[GGA-PBEsol] ordered Ta1.5Nb2.5Au in Amm2, at 4 GPa (remark: without LO-TO splitting): highest Γ-point phonon frequency = 230 cm-1
[GGA-PBEsol] Fr3Cs3H2F4 in C2/m (remark: without LO-TO splitting): highest Γ-point phonon frequency = 672 cm-1
[r²SCAN] bismuth monotelluride in Fm-3m, on the lattice of InTe (remark: without LO-TO splitting): highest Γ-point phonon frequency = 129 cm-1; vs observed: BiTe (P-3m1): highest zone-centre phonon 128 cm⁻¹ (film, Raman at room temperature)
[PET-OMat-S (machine-learned potential)] CaPt3Al2 in P6/mmm (remark: without LO-TO splitting): highest Γ-point phonon frequency = 381 cm-1
[r²SCAN] BeZn4Se3Te2 in Imm2, -1.5% uniaxial strain along [010], other dimensions held (remark: without LO-TO splitting): highest Γ-point phonon frequency = 490 cm-1
[GGA-PBEsol] AlPbP in R3m (remark: without LO-TO splitting): highest Γ-point phonon frequency = 457 cm-1
[r²SCAN] strontium peroxide in C2/c, -2.25% biaxial strain in the (001) plane (remark: without LO-TO splitting): highest Γ-point phonon frequency = 910 cm-1; vs observed: unstrained SrO2 (I4/mmm): highest zone-centre phonon 865 cm⁻¹ (powder, Raman)
[GGA-PBEsol] β-silicon nitride (remark: without LO-TO splitting): highest Γ-point phonon frequency = 1040 cm-1; vs observed: highest zone-centre phonon 1045 cm⁻¹ (beta, ceramic, 300 K, micro-Raman)